Benchmark for AgCO2 (P21/c)

Volume. Calculations give 11.63 Å³/atom with r2SCAN+rVV10, 11.8 Å³/atom with r2SCAN+D4 and 12.16 Å³/atom with r2SCAN meta-GGA. Experiment gives 12.44 Å³/atom (300 K, diffraction).

Formation energy. Calculations give -0.836 eV/atom with r2SCAN meta-GGA, -0.861 eV/atom with r2SCAN+rVV10 and -0.855 eV/atom with r2SCAN+D4. In the lab it is -669 kJ/mol for Ag2C2O4, or -0.867 eV/atom (formation enthalpy) and -337 kJ/mol, or -0.872 eV per atom (formation enthalpy).